First-principles data

When rhombohedral FeNi in R-3m, No. 166 is calculated with DFT-LDA, the net moment is 1.42 μB/atom. Experiment gives Fe0.5Ni0.5 (alloy, Fm-3m) a saturation moment per atom of 1.65 μB (magnetisation).
When Sc3CoSi2Ge in Pnma is calculated with GGA-PBE, the net moment is 0.00 μB/atom.
We ran r²SCAN on FeCo3Ge2O8 in C2/m and found that its net moment is 0.07 μB/atom.
We ran GGA-PBEsol on cubic YCu2Er in Fm-3m, No. 225 (on the lattice of YCu2In) and found that its net moment is 0.63 μB/atom.
We ran GGA-PBEsol on trigonal Au2CoIn in P3m1, No. 156 and found that its net moment is 0.38 μB/atom.
We ran GGA-PBE on V2Te3 in R-3 (+2% biaxial strain in the (0001) plane, other dimensions held) and found that its net moment is 0.81 μB/atom.
We ran GGA-PBEsol on monoclinic CrTiCN in Cm, No. 8 (+1.2% biaxial strain in the (001) plane) and found that its net moment is 0.00 μB/atom.
We ran GGA-PBEsol on IrCoAl2 in P4/mmm (+2.4% uniaxial strain along [100]) and found that its net moment is 0.04 μB/atom.